We ran GGA-PBE on WNb (space group No. 141) (under biaxial strain of -3% in the (110) plane) and found that its unit-cell parameter a is 6.484 Å, its c-axis length is 6.280 Å, its ρ is 13.95 g/cm^3, its average nearest-neighbor distance ⟨dNN⟩ is 2.718 Å, its shortest Nb–neighbor distance in the first coordination shell is 2.718 Å and its distance from niobium to the furthest atom in its first coordination sphere is 2.838 Å.

We ran GGA-PBEsol on Al5In3N8 (space group No. 156) and found that its hole effective mass (harmonic mean over directions) is 0.596 m_0.

When ScBN2 (space group P3m1) is calculated with GGA-PBE, the cell volume per atom is 10 Å³/atom.

When dolomite-type CaB2SnO6 is calculated with GGA-PBE, the electron effective mass m* is 0.71 m_0.

When fluorite-type cobalt disilicide (space group No. 225) is calculated with GGA-PBE, the elastic stiffness constant C44 is 85.53 GPa. Experimentally, it has a C44 of 84 GPa (single crystal, 298 K, ultrasonic).

We ran HSE on Al2B3N5 (space group No. 8) (-4.5% biaxial strain parallel to (001), zero out-of-plane strain) and found that its calculated Eg is 3.7 eV.

When Cd6Ca2SiGe (space group No. 99) (-2.4% uniaxial deformation along [001]) is calculated with MACE-MPA-0 (machine-learned potential), the strain energy Es is 2.042 meV/atom and the applied uniaxial stress (σ > 0 for tension) is -1.098 GPa.

We ran PBE0 on perovskite potassium tantalate (under biaxial strain of -3% in the (001) plane) and found that its calculated Eg is 4.3 eV. When unstrained KTaO3 (Pm-3m) is measured, the band gap is 3.55 eV (295 K, spectroscopic ellipsometry).

When GaInAsSb (space group No. 8) (under biaxial strain of +3% in the (010) plane) is calculated with GGA-PBEsol, the strain energy Es is 17.09 meV/atom and the average in-plane stress (tensile positive) is 3.050 GPa.

When Sn2ZnCuO6 (space group No. 146) is calculated with HSE, the calculated Eg is 0.0 eV.

We ran GGA-PBEsol on PbAgCoFe (space group No. 216) (at 3 GPa) and found that its average Fermi velocity is 3.151 10⁵ m/s and its largest local magnetic moment (spin contribution) is 2.846 μB.

When Ba2CaWO6 (barium calcium tungstate) (space group No. 87) (under biaxial strain of -3% in the (110) plane) is calculated with r²SCAN, the cell volume per atom is 14 Å³/atom. Experiment gives unstrained Ba2CaWO6 (I4/m) a volume of 14.76 Å³/atom (diffraction).